Simulation summary

Within PBEsol, InAl4As4Sb (space group I-4m2) is found to have a hole effective mass (harmonic mean over directions) of 0.173 mₑ.
Within r2SCAN+rVV10, magnesium lutetium tantalum oxide (Mg$_2$LuTaO$_6$) (space group R3, no. 146) is found to have a calculated bandgap of 4.90 eV.
Within HSE06, magnesium aluminum phosphide (Mg$_3$Al$_2$P$_4$) (space group C2/c, no. 15) is found to have a strong-absorption edge at α = 10 × 10⁴ cm⁻¹ of 3.434 eV, a reflectance at 589 nm of 25.32 %, a refractive index n (λ = 589 nm) of 3.026, an optical constant k at λ = 589 nm of 0.000, a refractive index n (λ = 193 nm) of 1.883 and an optical constant k at λ = 193 nm of 2.774.
Within PBEsol, vanadium silver oxide (V$_2$AgO$_6$) (space group P-1, no. 2) is found to have a strong-absorption edge at α = 10 × 10⁴ cm⁻¹ of 1.635 eV, a reflectance at 589 nm of 23.64 %, a refractive index n (λ = 589 nm) of 2.666, an optical constant k at λ = 589 nm of 0.724, a refractive index n (λ = 193 nm) of 1.466 and an optical constant k at λ = 193 nm of 1.492.
barium bismuth fluoride (BaBiF$_6$) (space group R-3m, no. 166) (under an applied pressure of 8 GPa) was studied in r2SCAN, where its ΔV/V$_0$ equals -10.11 %.
As measured, Cu (Fm-3m) has a volume of 11.60 Å³/atom (diffraction). Within PBEsol, hcp Cu (space group P6$_3$/mmc, no. 194) is found to have a cell volume per atom of 11.4 Å3/atom.
famatinite-type Cu$_3$SbSe$_4$ (-0.75% isotropic strain within the (110) plane) was studied in BEEF-vdW, where its DOS near E$_F$ (about ±0.2 eV) equals 0.288 states/eV per atom.
barium lead hafnium oxide (BaPbHf$_2$O$_6$) (space group Fm-3m, no. 225) was studied in LDA (remark: doubtful), where its hole effective mass (harmonic mean over directions) equals 1.449 mₑ.
Within r2SCAN, MgHgCdSe3 (space group P3m1) (on the lattice of MgHgCdS3) is found to have a hole effective mass (harmonic mean over directions) of 0.303 mₑ.
CoNi7 (space group Fm-3m) (-1% biaxial strain in the (001) plane) was studied in PBEsol, where its mass density equals 9.487 g cm⁻³, its average nearest-neighbor distance ⟨d$_{NN}$⟩ equals 2.423 Å, its shortest center-to-vertex distance in the Co coordination polyhedron equals 2.423 Å, its first-shell Co bond distance (max.) equals 2.449 Å and its out-of-plane strain normal to (001) equals 1.131 %.
Ta7VAu4 (space group I4mm) was studied in PET-OMat-S (machine-learned potential), where its bulk modulus B$_0$ equals 186 GPa.
B7P3As2Sb2 (space group R3m) was studied in ωB97X (remark: doubtful: the k-mesh, or the interpolation on it, may be too coarse), where its calculated bandgap equals 9.70 eV.